Computed values

Calculations on Sm2GeO5 (No. 14) (temperature: 300) with HSE yield a lattice thermal conductivity along the most conductive direction at room temperature from the Boltzmann transport equation with HSE06 of 2.55 W m-1 K-1, a mean phonon thermal conductivity κph at room temperature for isotopically pure material (Boltzmann transport, HSE06) of 2.13 W m-1 K-1, a 4ph share of the total scattering rate of heat-carrying phonons at room temperature (HSE06 phonon BTE) of 9.0 %, a κ-weighted median phonon MFP (HSE06, BTE, 300 K) of 13.2 nm, an aa component of the lattice thermal conductivity tensor at room temperature (phonon Boltzmann equation, DFT-HSE06) of 1.68 W m-1 K-1 and a b-axis lattice thermal conductivity at room temperature (HSE06, phonon BTE) of 2.32 W m-1 K-1.
With HSE, we obtain for ZnAl2SnN4 (Pc) a lattice thermal conductivity along the most conductive direction at room temperature from the Boltzmann transport equation with HSE06 of 58.44 W m-1 K-1.
With HSE, we obtain for TaVO4 (I41md) (temperature: 300) (remark: without scattering by spins) a lattice thermal conductivity along the most conductive direction at room temperature from the Boltzmann transport equation with HSE06 of 12.88 W m-1 K-1, a mean phonon thermal conductivity κph at room temperature for isotopically pure material (Boltzmann transport, HSE06) of 12.66 W m-1 K-1, an aa component of the lattice thermal conductivity tensor at room temperature (phonon Boltzmann equation, DFT-HSE06) of 12.88 W m-1 K-1, a b-axis lattice thermal conductivity at room temperature (HSE06, phonon BTE) of 12.88 W m-1 K-1 and a lattice thermal conductivity along the c axis at room temperature (BTE, HSE06) of 12.22 W m-1 K-1.
Calculations on CdRh2Se4 (No. 227) (temperature: 300, grain: 50) with HSE yield a lattice thermal conductivity along the most conductive direction at room temperature from the Boltzmann transport equation with HSE06 of 12.50 W m-1 K-1, a mean phonon thermal conductivity κph at room temperature for isotopically pure material (Boltzmann transport, HSE06) of 12.69 W m-1 K-1, a 4ph share of the total scattering rate of heat-carrying phonons at room temperature (HSE06 phonon BTE) of 4.7 %, a κ-weighted median phonon MFP (HSE06, BTE, 300 K) of 169.4 nm, an aa component of the lattice thermal conductivity tensor at room temperature (phonon Boltzmann equation, DFT-HSE06) of 12.50 W m-1 K-1 and a b-axis lattice thermal conductivity at room temperature (HSE06, phonon BTE) of 12.50 W m-1 K-1.
Calculations on ordered Mg0.2Zn0.8O (No. 156) with HSE yield a lattice thermal conductivity along the most conductive direction at room temperature from the Boltzmann transport equation with HSE06 of 40.85 W m-1 K-1.
Calculations on CuNb3O8 (No. 2) (temperature: 300) with HSE yield a lattice thermal conductivity along the most conductive direction at room temperature from the Boltzmann transport equation with HSE06 of 9.18 W m-1 K-1, a mean phonon thermal conductivity κph at room temperature for isotopically pure material (Boltzmann transport, HSE06) of 6.64 W m-1 K-1, a 4ph share of the total scattering rate of heat-carrying phonons at room temperature (HSE06 phonon BTE) of 9.5 %, a κ-weighted median phonon MFP (HSE06, BTE, 300 K) of 16.5 nm, an aa component of the lattice thermal conductivity tensor at room temperature (phonon Boltzmann equation, DFT-HSE06) of 7.63 W m-1 K-1 and a b-axis lattice thermal conductivity at room temperature (HSE06, phonon BTE) of 8.88 W m-1 K-1.
Calculations on cubic GaN (temperature: 300, grain: 2) with HSE yield a lattice thermal conductivity along the most conductive direction at room temperature from the Boltzmann transport equation with HSE06 of 226.42 W m-1 K-1, a mean phonon thermal conductivity κph at room temperature for isotopically pure material (Boltzmann transport, HSE06) of 326.67 W m-1 K-1, a 4ph share of the total scattering rate of heat-carrying phonons at room temperature (HSE06 phonon BTE) of 5.6 %, a κ-weighted median phonon MFP (HSE06, BTE, 300 K) of 285.8 nm, an aa component of the lattice thermal conductivity tensor at room temperature (phonon Boltzmann equation, DFT-HSE06) of 226.42 W m-1 K-1 and a b-axis lattice thermal conductivity at room temperature (HSE06, phonon BTE) of 226.42 W m-1 K-1. When GaN (P63mc) is measured, the thermal conductivity is 2 W/(cm K) (single crystal, 1e+18 carriers per cm³, in the basal plane, 298 K, n-type, laser flash).
With HSE, we obtain for La2ZnO4 (No. 62) a lattice thermal conductivity along the most conductive direction at room temperature from the Boltzmann transport equation with HSE06 of 4.35 W m-1 K-1.
With HSE, we obtain for HoNbO3 (No. 46) (temperature: 300) a lattice thermal conductivity along the most conductive direction at room temperature from the Boltzmann transport equation with HSE06 of 32.88 W m-1 K-1, a mean phonon thermal conductivity κph at room temperature for isotopically pure material (Boltzmann transport, HSE06) of 22.86 W m-1 K-1, a 4ph share of the total scattering rate of heat-carrying phonons at room temperature (HSE06 phonon BTE) of 4.5 %, a κ-weighted median phonon MFP (HSE06, BTE, 300 K) of 39.7 nm, an aa component of the lattice thermal conductivity tensor at room temperature (phonon Boltzmann equation, DFT-HSE06) of 32.88 W m-1 K-1 and a b-axis lattice thermal conductivity at room temperature (HSE06, phonon BTE) of 7.18 W m-1 K-1.
Calculations on Ag2Pd3Se4 (P21/c) (temperature: 300) with HSE (remark: k-mesh untested) yield a lattice thermal conductivity along the most conductive direction at room temperature from the Boltzmann transport equation with HSE06 of 1.47 W m-1 K-1, a mean phonon thermal conductivity κph at room temperature for isotopically pure material (Boltzmann transport, HSE06) of 1.30 W m-1 K-1, an aa component of the lattice thermal conductivity tensor at room temperature (phonon Boltzmann equation, DFT-HSE06) of 1.26 W m-1 K-1, a b-axis lattice thermal conductivity at room temperature (HSE06, phonon BTE) of 1.20 W m-1 K-1 and a lattice thermal conductivity along the c axis at room temperature (BTE, HSE06) of 1.47 W m-1 K-1.
With HSE, we obtain for CaMgSn3O8 (No. 186) (temperature: 300) a lattice thermal conductivity along the most conductive direction at room temperature from the Boltzmann transport equation with HSE06 of 12.38 W m-1 K-1, a mean phonon thermal conductivity κph at room temperature for isotopically pure material (Boltzmann transport, HSE06) of 10.55 W m-1 K-1, a 4ph share of the total scattering rate of heat-carrying phonons at room temperature (HSE06 phonon BTE) of 3.1 %, a κ-weighted median phonon MFP (HSE06, BTE, 300 K) of 92.6 nm, an aa component of the lattice thermal conductivity tensor at room temperature (phonon Boltzmann equation, DFT-HSE06) of 12.38 W m-1 K-1 and a b-axis lattice thermal conductivity at room temperature (HSE06, phonon BTE) of 12.38 W m-1 K-1.
Calculations on wakefieldite (YVO4) (temperature: 300) with HSE yield a lattice thermal conductivity along the most conductive direction at room temperature from the Boltzmann transport equation with HSE06 of 11.39 W m-1 K-1, a mean phonon thermal conductivity κph at room temperature for isotopically pure material (Boltzmann transport, HSE06) of 8.91 W m-1 K-1, a 4ph share of the total scattering rate of heat-carrying phonons at room temperature (HSE06 phonon BTE) of 7.4 %, a κ-weighted median phonon MFP (HSE06, BTE, 300 K) of 22.1 nm, an aa component of the lattice thermal conductivity tensor at room temperature (phonon Boltzmann equation, DFT-HSE06) of 7.65 W m-1 K-1 and a b-axis lattice thermal conductivity at room temperature (HSE06, phonon BTE) of 7.65 W m-1 K-1. Experiment gives it a thermal conductivity of 8.9 W/(m K) (in the basal plane, 295 K, quasi-one-dimensional flash method).